Q: What does r2SCAN give for Al6Ni3Rh2Pt [Pmm2, orthorhombic]?
A: The DOS within ~0.4 eV of EF is 0.425 states/eV per atom.

Q: What does r2SCAN give for VMgBa3O6 [C2/c, monoclinic]?
A: The maximum local spin moment is 0.960 μB.

Q: What does PBEsol give for CrMnC2 [Amm2, orthorhombic]?
A: The atomic volume is 7.7 Å^3/atom.

Q: What does PBE give for Ga3AlO6 [R3]?
A: The cell length a is 5.001 Å, the unit-cell edge length c is 13.51 Å, the mass per unit volume is 5.656 g/cc, the average distance from each atom to its closest neighbor is 1.927 Å, the minimum first-shell distance around O is 1.897 Å and the longest O bond length in the first coordination shell is 2.128 Å.

Q: What does PBEsol give for YGdSi4 [I-4m2, tetragonal] (+2.25% shear, axes [001] and [100])?
A: The average distance from each atom to its closest neighbor is 2.554 Å, the minimum first-shell distance around Y is 3.007 Å and the longest Y bond length in the first coordination shell is 3.150 Å.

Q: What does PBEsol+SOC give for alpha-tungsten disilicide (remark: doubtful: it includes the strain energy of another functional's geometry)?
A: The energy relative to the P6222 phase is -71.31 meV/atom.

Q: What does PBE+D3(BJ) give for Bi2Sb2S3Te3 [Cm] (+2% biaxial strain in the (010) plane)?
A: The hole effective mass mh* harmonically averaged over directions is 0.251 m_0, the E_strain is 4.171 meV/atom and the mean in-plane stress σ∥ (positive = tensile) is 1.111 GPa.

Q: What does PBEsol give for a sheet of Sn3S2Se4 (+0.8% biaxial strain in its plane)?
A: The hole effective mass mh* harmonically averaged over directions is 0.403 m_0, the E_strain is 1.109 meV/atom and the mean normal membrane stress (tension positive) is 0.652 N/m.

Q: What does WC give for Mo2WGeSi5 [Cm, monoclinic]?
A: The DOS within ~0.2 eV of EF is 0.095 states/eV per atom.

Q: What does SevenNet-l3i5 (machine-learned potential) give for SnSi2O6 [C222, orthorhombic]?
A: The atomic volume is 16.5 Å^3/atom.

Task: estimate the PBEsol result for Ga2SrAs2 [P21/c, monoclinic] ((001)-plane biaxial strain: -1%).
Answer: hole effective mass mh* harmonically averaged over directions 0.536 m_0, E_strain 0.937 meV/atom and mean in-plane stress σ∥ (positive = tensile) -0.540 GPa

Task: estimate the PW91 result for Mo2Hf4CN5 [P-3m1, trigonal].
Answer: DOS within ~0.4 eV of EF 0.411 states/eV per atom

When In0.75Ga0.25P (P63mc) is measured, the band gap is 1.6 eV (nanostructure, 10 K, photoluminescence assigned to band-to-band emission).
Task: estimate the PBE0@PBE result for GaIn3P4 [P-43m, cubic] (under uniaxial strain of -3% in the [110] direction, other dimensions fixed).
Answer: calculated Eg 1.98 eV

Q: What does r2SCAN give for LiNiGeO4 [Cmcm]?
A: The maximum local spin moment is 1.380 μB.

In the lab, NbN (phase not stated) shows a shear modulus of 156 GPa (isotropic average) and a Young's modulus of 493 GPa.
Q: What does PET-OMAD-S (machine-learned potential) give for delta′-niobium nitride?
A: The Voigt–Reuss–Hill shear modulus is 191.7 GPa, the Young's modulus (Voigt–Reuss–Hill average) is 475.1 GPa, the elastic stiffness coefficient c11 is 500.1 GPa, the elastic stiffness coefficient c12 is 187.1 GPa, the elastic stiffness coefficient c13 is 162.2 GPa and the elastic stiffness coefficient c33 is 736.2 GPa.

Q: What does PBE+D3(BJ) give for HfSSe [P2/m, monoclinic] ((100)-plane biaxial strain: -1.5%)?
A: The longest Se bond length in the first coordination shell is 2.649 Å and the strain along the (100) plane normal is 0.536 %.